Task: estimate the PBE result for CuSe3 [P4/mmm].
Answer: mean atomic volume 23.4 Å3/atom

Task: estimate the r2SCAN result for ordered Hf0.5Ti0.5Ge0.5Si1.5 [C2] (+1% [100] uniaxial strain, lateral dimensions fixed).
Answer: calculated band gap 0.00 eV

Q: What does r²SCAN+D3(BJ) give for BPS4 [I222] (+3.6% equibiaxial strain in (001))?
A: The unit cell dimension a is 5.421 angstrom, the lattice parameter b is 5.801 angstrom, the c-axis lattice parameter is 8.495 angstrom, the density is 2.114 g/cm³, the average nearest-neighbour interatomic distance is 1.967 angstrom and the shortest P–X distance (X in the first shell) is 2.057 angstrom.
Experimentally, BPS4 (I222) has a = 5.25, b = 5.6, c = 9.04 Å (diffraction, on the paper's own axes). Experimentally, unstrained BPS4 (α, orthorhombic, I222) has a density of 2.12 g/cm³ (calculated from measured lattice parameters, X-ray).

Q: What does PBE give for ordered Sr0.5Ca0.5HfO3 [P4/mmm]?
A: The density is 6.895 g/cm³, the average nearest-neighbour interatomic distance is 2.230 angstrom, the unit cell dimension a is 5.827 angstrom, the c-axis lattice parameter is 4.120 angstrom and the mean Hf-site bond distance (CN = 6) is 2.060 angstrom.

Q: What does LDA give for CuGaAl [Pmmm]?
A: The heat of formation is -0.03 eV atom⁻¹.

Task: estimate the GW (G0W0 from PBEsol) result for zinc-blende ZnSe [F-43m] (+3.6% biaxial strain in the (001) plane).
Answer: calculated E_g (direct) 1.976 eV
In the lab, unstrained ZnSe (cubic, F-43m) shows a band gap of 2.6 eV.

Task: estimate the r2SCAN result for CaCu2O2 [I41/amd] (-1.6% uniaxial strain along [110]).
Answer: average lateral strain 0.451 %

Task: estimate the PBE result for VTa2NbN4 [P3m1] (at 3 GPa).
Answer: mean atomic volume 12.4 Å3/atom

Task: estimate the PBE result for ZnTe [F-43m].
Answer: unit cell dimension a 6.180 angstrom, density 5.431 g/cm³, average nearest-neighbour interatomic distance 2.676 angstrom, shortest Zn–X distance (X in the first shell) 2.676 angstrom and maximum first-shell bond length around zinc 2.676 angstrom
Experiment gives it a = 6.088 Å and a density of 5.636 g/cm³ (cubic, single crystal, 298 K).

Task: estimate the MACE-MPA-0 (machine-learned potential) result for ordered Hf0.5Zr0.5GeO4 [I-4].
Answer: single-crystal elastic constant C44 72.73 GPa, Poisson's ratio from the Hill-averaged bulk and shear moduli 0.312, polycrystalline P-wave velocity 6.869 km s⁻¹, transverse acoustic velocity v_T in polycrystalline form 3.591 km s⁻¹ and Debye characteristic temperature from elastic data 542.5 K

Q: What does RPBE give for Au4Cd [R-3m]?
A: The heat of formation is -0.03 eV atom⁻¹.

Q: What does vdW-DF give for AlBN2 [Pmm2]?
A: The mean atomic volume is 12.4 Å3/atom.